Simulation summary

Compound, Space group, Case, Theory, V/N [Å^3/atom], experiment
intermetallic TiVMn4, "P-3m1, No. 164", -, HSE03, 11.7, -
LaZr7Si8, Cm, -, PET-OMAD-S (machine-learned potential), 18.1, -
Zr2SnSSe5, "Cm, No. 8", ε_biax = +0.8% in the (001) plane, r²SCAN+D3(BJ), 26.0, -
intermetallic Sc2PdPt, "P4/mmm, No. 123", -, GGA-PBEsol, 17.3, -
Pd12AuSn3, P4/mmm, -, r²SCAN, 16.0, -
Ru2Hf2C3 (ruthenium hafnium carbide), "C2/m, No. 12", -, GGA-PBEsol, 12.2, -
CaF2 (calcium fluoride), "P63/mmc, No. 194", -, GGA-PBEsol, 12.0, CaF2 (Fm-3m): volume = 13.59 Å³/atom (diffraction)
Ca6Tl2O (calcium thallium oxide), "Fm-3m, No. 225", -, HISS, 27.7, -
Cd4OTe3, "P3m1, No. 156", -, GGA-PBEsol, 29.4, -
MgHg3SeTe3, "P3m1, No. 156", -, M06-SX, 33.4, -
Hg5ZnS2Te4, "P3m1, No. 156", +2% [1-100] uniaxial strain, Stillinger-Weber (force field), 29.8, -
Ta2Zn, Fmmm, +1% uniaxial strain along [010], GGA-PBEsol, 16.5, -
Al9In3N2 (aluminum indium nitride), "P-3m1, No. 164", -, PBEsol+SOC, 17.3, -
TaCoSi (tantalum cobalt silicide), "R-3m, No. 166", -, LDA, 14.6, -
intermetallic Ta8Ru3Cu5, "P4mm, No. 99", -, MACE-MPA-0 (machine-learned potential), 15.4, -
Pb5Se2S2Te, Immm, -, GGA-PBEsol, 28.3, -
AuVS2 (gold vanadium sulfide), "R-3m, No. 166", -, GGA-PBEsol, 16.2, AuVS2 (P63/mmc): volume = 16.49 Å³/atom (diffraction)
Cs4RbAuO2Se, P4/mmm, -, SevenNet-0 (machine-learned potential), 38.0, -
NbW7, P4/mmm, at 12 GPa, SevenNet-0 (machine-learned potential), 15.8, -
C18H10F6, "P-1, No. 2", at 6 GPa, rVV10, 8.2, "C18H10F6 (P-1) at ambient pressure: volume = 10.45 Å³/atom (183 K, diffraction)"
intermetallic Sr2Pt3AuSn4, "P-4m2, No. 115", -, SOGGA, 22.8, -
intermetallic AgCuSn, "I4/mmm, No. 139", -, LDA, 17.4, -
4H-Ge, "P63/mmc, No. 194", -, LAK, 24.3, Ge (Fd-3m): volume = 22.63 Å³/atom (diffraction)
Ba2AuN (barium gold nitride), "R-3m, No. 166", -, MS-B86bl, 28.8, -
NiGaSi2O6, "R3, No. 146", -, CHGNet 0.3.0 (machine-learned potential), 8.8, -
intermetallic PdPt4Ni3, "I4/mmm, No. 139", -, GGA-PBEsol, 13.4, -
In2B2N3Sb, "Imm2, No. 44", -, r²SCAN, 18.6, -
intermetallic NbIr8, "I4/mmm, No. 139", -, GFN1-xTB (tight binding), 15.1, -
Sc4InAl2N7 (scandium indium aluminum nitride), "R-3m, No. 166", -, r²SCAN, 10.7, -
intermetallic AgIn8, "I4/mmm, No. 139", -, r²SCAN, 25.0, -
Hg2BeTe3 (mercury beryllium telluride), "I4/mmm, No. 139", -, MACE-MPA-0 (machine-learned potential), 26.7, -
intermetallic Mn2Al3Ga3, "C222, No. 21", ε_biax = -2.4% in the (001) plane, GGA-PBEsol, 13.3, -